DFT results

With HSE06+D3, we obtain for C$_4$H$_6$N$_2$S$_2$Pb in Pmmn, #59 a ρ of 2.685 g/cc, a mean nearest-neighbour (NN) spacing of 1.251 Å, a unit-cell edge length a of 7.886 Å, a b-axis lattice constant of 9.528 Å, a unit-cell edge length c of 5.817 Å and a ⟨d⟩ from the Pb site to its 4 NNs of 2.246 Å. With r²SCAN, we obtain for AlLiF$_6$ in R$\bar{3}$, #148 (on the lattice of AlAgF6) a mean nearest-neighbour (NN) spacing of 1.774 Å and a ⟨d⟩ from the Li site to its 6 NNs of 1.856 Å. With r²SCAN+rVV10, we obtain for CaBaTi$_2$O$_6$ in P4mm, #99 a calculated bandgap energy of 2.2 eV. With EAM (force field), we obtain for NiAu$_4$Cu$_3$ in Pmmm, #47 (remark: doubtful: it relaxed to a cell whose proportions differ from the given one's by over 8%) a cell volume per atom of 14 A^3/atom. Calculations on CuAu-ordered copper gallium disulfide with DFT-LDA yield a lowest zone-center optical phonon frequency (negative if imaginary) of 90.57 cm-1. With HLE16, we obtain for Li$_2$PbSnS$_2$Se$_2$ in P$\bar{4}$2m, #111 (P2 order with 67% unlike pairs) (remark: doubtful) a reciprocal of the direction-averaged inverse hole effective mass of 0.841 m₀. Calculations on MgScRhPt in F-43m with HSE yield a formation energy per atom of -1.1 eV per atom. With HSE, we obtain for Au4CuGa in Cmmm (remark: doubtful: it relaxed to a cell whose proportions differ from the given one's by over 8%) a calculated bandgap energy of 0.0 eV. With GGA-PBEsol, we obtain for Li$_3$AcAs$_2$ in P$\bar{3}$m1, #164 a reciprocal of the direction-averaged inverse hole effective mass of 0.348 m₀, a polycrystalline shear modulus in the Voigt-Reuss-Hill approximation of 38.62 GPa, a Hill-averaged Young's modulus of 92.58 GPa, an elastic tensor component C$_{11}$ of 108.7 GPa and an elastic tensor component C$_{12}$ of 18.05 GPa. Calculations on Hf$_2$ZrSn$_2$Se$_{10}$ in P$\bar{3}$m1, #164 (+1% biaxial strain in the (0001) plane) with PET-MAD-S 1.6+D3(BJ) (machine-learned potential) yield a strain energy E$_s$ of 2.143 meV/atom and a mean in-plane stress σ$_∥$ (positive = tensile) of 1.300 GPa. With HSE, we obtain for Al$_6$Si$_5$ in R$\bar{3}$c, #167 (+2% uniaxial strain along [0001]) a m$_e$* of 0.23 m₀. Calculations on Mg$_3$Zn$_4$S$_5$Se$_2$ in R3m, #160 with r²SCAN yield a unit-cell edge length a of 3.934 Å, a unit-cell edge length c of 68.11 Å, a ρ of 3.562 g/cc and a mean nearest-neighbour (NN) spacing of 2.388 Å. With MACE-MPA-0 (machine-learned potential), we obtain for Zr$_2$CrAg in P4/mmm, #123 (remark: doubtful: it relaxed to a cell whose proportions differ from the given one's by over 8%) a lowest zone-center optical phonon frequency (negative if imaginary) of 79.34 cm-1. Calculations on Fe$_2$Co$_2$Pd$_3$ in R3m, #160 (+0.8% biaxial strain in the (0001) plane) with GGA-PBEsol yield a magnetization M of 1.4 μB per atom. Calculations on Ta$_3$Pt$_2$Ni in P2$_1$/m, #11 with GGA-PBEsol yield a cell volume per atom of 16 A^3/atom. Calculations on ZrTiSe$_6$ in P$\bar{1}$, #2 with HISS yield a calculated bandgap energy of 1.1 eV. Calculations on LiO2Br in P42/ncm (+2.4% biaxial strain in the (001) plane) with DD-RSH-CAM yield a calculated bandgap energy of 5.2 eV. Calculations on ScCu$_3$P$_2$ in P$\bar{3}$m1, #164 with HSE yield a formation energy per atom of -0.6 eV per atom. Calculations on alpha-AgGaO2 in R-3m (+0.8% uniaxial strain along [0001]) with DFT-LDA yield a m$_e$* of 0.35 m₀. When Y2O3 (C2/m) is measured, a = 13.892, b = 3.494, c = 8.614 Å (synchrotron powder XRD, on the paper's own axes). When Y2O3 (monoclinic, C2/m) at ambient pressure is measured, the density is 5.41 g/cm³ (theoretical (X-ray) density). With r²SCAN, we obtain for monoclinic yttria (at 10 GPa) a unit-cell edge length a of 13.52 Å, a b-axis lattice constant of 3.448 Å, a unit-cell edge length c of 8.457 Å, a ρ of 5.784 g/cc, a mean nearest-neighbour (NN) spacing of 2.200 Å and a minimum first-shell distance around O of 2.136 Å. With GGA-PBEsol, we obtain for monoclinic NbWRu₂Ni₄Si₁₀ in C2 a cell volume per atom of 14 A^3/atom. Calculations on MgHgGe$_2$P$_4$ in I$\bar{4}$, #82 (+2.4% uniaxial strain along [001], other dimensions held) with LAK yield a median energy of optical transitions of 4.322 eV. With GGA-PBEsol, we obtain for CrFe2Ni5 in I4/mmm (remark: doubtful) a formation energy per atom of 0.0 eV per atom. Calculations on SrPbTeO6 in P312 with GGA-PBEsol yield a formation energy per atom of -1.6 eV per atom. With r²SCAN, we obtain for TaRu2 in P6422 (at 2 GPa) a unit-cell edge length a of 4.814 Å, a unit-cell edge length c of 6.798 Å, a ρ of 13.99 g/cc, a mean nearest-neighbour (NN) spacing of 2.646 Å, a minimum first-shell distance around Ta of 2.646 Å and a longest Ta bond length in the first coordination shell of 2.803 Å. Calculations on Hf$_2$FeCu$_3$Al$_2$ in P3m1, #156 with GGA-PBEsol yield a cell volume per atom of 15 A^3/atom. Calculations on TiV$_2$CrN$_4$ in Cmmm, #65 with HSE (remark: doubtful) yield a calculated bandgap energy of 0.0 eV. Calculations on Sc$_2$Ni$_9$Ga in P4/mmm, #123 (-1.2% biaxial strain in the (001) plane) with GGA-PBEsol yield a strain perpendicular to the (001) plane of 1.498 %. With HSE, we obtain for KTlZn$_2$As$_2$ in P$\bar{3}$m1, #164 (remark: doubtful: it includes the strain energy of another functional's geometry) a formation energy per atom of -0.4 eV per atom. With PET-OMAD-S (machine-learned potential), we obtain for CdGa$_4$Bi$_4$Se in R3m, #160 a polycrystalline shear modulus in the Voigt-Reuss-Hill approximation of 16.32 GPa, a Hill-averaged Young's modulus of 43.32 GPa, an elastic tensor component C$_{11}$ of 68.12 GPa, an elastic tensor component C$_{12}$ of 31.47 GPa, an elastic tensor component C$_{13}$ of 25.85 GPa and an elastic tensor component C$_{33}$ of 72.64 GPa. Experimentally, MgGeO3 (phase not stated) at ambient pressure has a refractive index of 1.759 (at 589 nm, greatest principal value). With HSE06+BSE, we obtain for magnesium metagermanate in P2$_1$/m, #11 (at 2 GPa) a binding energy of the first direct exciton of 0.678 eV, a lowest bright exciton energy of 4.711 eV and an index of refraction at 589 nm (excitons included) of 1.809. With PET-MAD-S 1.6 (machine-learned potential), we obtain for CaSiH$_6$ in R$\bar{3}$, #148 a formation energy per atom of -0.1 eV per atom.